First-principles data

| formula | space group | case | functional | remark | result | measured |
|---|---|---|---|---|---|---|
| SrV2P4O14 | P-1, triclinic | Sb replacing P (site 1 of 2), 1 in 8 | HISS | - | calculated energy of the lowest unoccupied state relative to the highest occupied state 3.532 eV; total magnetic moment per cell 8 μB; highest spin moment of any atom 1.666 μB | - |
| Ti6Ga2N | P4/mmm, tetragonal | neutral interstitial B atom, 36-atom cell | DFT-PBEsol | - | density of states within about 0.4 eV of the Fermi energy 0.968 states/eV per atom | - |
| Sc3CoIn3Ge2 | P31m | Pb substituting for Ge, 1 in 6 | DFT (LDA) | - | density of states within about 0.4 eV of the Fermi energy 0.490 states/eV per atom | - |
| Au2Cu2Sn3Bi | P3m1, trigonal | - | DFT-r2SCAN | - | unit-cell parameter a 4.324 Å; c-axis lattice parameter 10.61 Å; theoretical density 10.50 g/cc; average nearest-neighbor distance 2.690 Å; separation of the closest pair of atoms 2.598 Å | - |
| Nb2WMo | Fm-3m, cubic | (110) surface, 4.5 Å film | DFT-PBEsol | - | density of states within about 0.2 eV of the Fermi energy 1.496 states/eV per atom | - |
| HfZrPd4In2 | P-6m2, hexagonal | neutral Zr vacancy, 32-atom cell, from the pure elements | DFT-PBEsol | - | energy of formation 3.27 eV | - |
| ZrIrPt2 | P4/mmm | Nb substituting for Zr, 1 in 8 | SevenNet-0 (machine-learned potential) | - | substitution energy E_sub 1.00 eV | - |
| wolframite-type indium orthovanadate | P2/c, monoclinic | Nb replacing vanadium, 1 in 4 | DFT-HSE06 | doubtful: it includes the strain energy of another functional's geometry | substitution energy E_sub -1.83 eV | - |
| V3Ag2SbS6 | P31m | P substituting for S (3-fold site), 1 in 18 | MACE-MPA-0 (machine-learned potential) | - | substitution energy E_sub 0.94 eV | - |
| RbKMg2H6 | P4/mmm | Cs substituting for K, 1 in 4 | r2SCAN+SOC | - | substitution energy E_sub 0.50 eV | - |
| MgZnGa6 | P4/mmm | - | DFT (LDA) | - | density of states within about 0.4 eV of the Fermi energy 0.364 states/eV per atom | - |
| Ag2Te2Se | C2/m, monoclinic | (100) surface, 6.9 Å film | DFT-HSE06 | - | calculated energy band gap 0.00 eV | - |
| Pt5S5Se3Te2 | P3m1, trigonal | neutral Pt-on-Se antisite defect (site 2 of 3), 45-atom cell | r2SCAN+D3(BJ) | doubtful: the result may have an error that comes from the set-up or the analysis | average nearest-neighbor outward relaxation at the defect site -0.089 Å | - |
| Ba2CuO3 | Immm, orthorhombic | (100) surface, 9.4 Å film | DFT-HSE06 | - | calculated energy band gap 0.00 eV | - |
| CaO (calcia) | P6_3/mmc, hexagonal | - | DFT-r2SCAN | - | atomic volume 16.4 Å3/atom | CaO (Fm-3m): volume 13.92 Å³/atom (300 K, diffraction) |
| Cs6TaNbPo8 | P-43m, cubic | - | DFT-PBEsol | - | electron band mass 0.78 m_e | - |
| Zr5S2 | C2/c, monoclinic | - | DFT-HSE06 | - | density of states within about 0.4 eV of the Fermi energy 0.506 states/eV per atom | - |
| MgRuAs | P-62m | (10-10) surface, 17.3 Å film | r2SCAN+SOC | - | γ_surf 1.46 J/m² | - |
| MgRhZn | - | film, in (001) orientation,, about 14 Å thick (on the ordered crystal's own axes), with Ag for the outermost Mg | WC | - | density of states within about 0.2 eV of the Fermi energy 0.370 states/eV per atom | - |
| PtNiF2 | R-3m, rhombohedral | (11-20) surface, 8.4 Å film | r2SCAN+rVV10 | - | E_vac − EF 4.37 eV | - |
| K2NaSbO4 | I-4, tetragonal | - | DFT-PBEsol | - | atomic volume 18.3 Å3/atom | - |
| Ti5NbAl2C4 | P3m1, trigonal | neutral Nb vacancy, 48-atom cell | DFT (LDA) | - | density of states within about 0.4 eV of the Fermi energy 0.374 states/eV per atom | - |
| La2SeS3 | Pc, monoclinic | - | vdW-DF-cx | doubtful: it includes the strain energy of another functional's geometry | mixing enthalpy with respect to P21/c LaSe2 and P21/c LaS2 -1.036 meV/atom | - |
| Th3P4-type Pa3As4 | - | Sb replacing As, 1 in 16 | SG4 | - | density of states within about 0.4 eV of the Fermi energy 1.487 states/eV per atom | - |
| Sr8Ag | I4/mmm, tetragonal | - | MACE-MPA-0 (machine-learned potential) | - | elastic constant C44 12.23 GPa; Poisson's ratio from the Hill-averaged bulk and shear moduli 0.325 | - |
| SrBiO3 | R-3, rhombohedral | (11-20) surface, 9.1 Å film | r2SCAN+D3(BJ)-ATM | - | VBM depth below vacuum 5.37 eV | - |
| InAuAs2 | C2/m, monoclinic | (010) surface, 7.4 Å film | rMS-RPBEl | - | E_vac − EF 4.40 eV | - |
| TiIn3 | I4/mmm, tetragonal | neutral In-on-Ti antisite defect, 36-atom cell | DFT-r2SCAN | - | density of states within about 0.4 eV of the Fermi energy 0.464 states/eV per atom | - |
| MgMn6Sn6 | P6/mmm | Si substituting for Sn (site 1 of 3), 16.7% Si | TM | doubtful | total magnetic moment per cell 13.08 μB | - |
| WRuB4 | P-6m2, hexagonal | - | DFT-PBEsol | - | formation energy from the elements -0.34 eV/atom | - |
| La3InSn3 | P-1 | - | BEEF-vdW | - | density of states within about 0.4 eV of the Fermi energy 0.757 states/eV per atom | - |
| Sc7As2Te2 | Imm2, orthorhombic | - | DFT (LDA) | doubtful: the average over energy may be far from the value at the Fermi level itself, and can even change the other way | density of states within about 0.4 eV of the Fermi energy 1.063 states/eV per atom | - |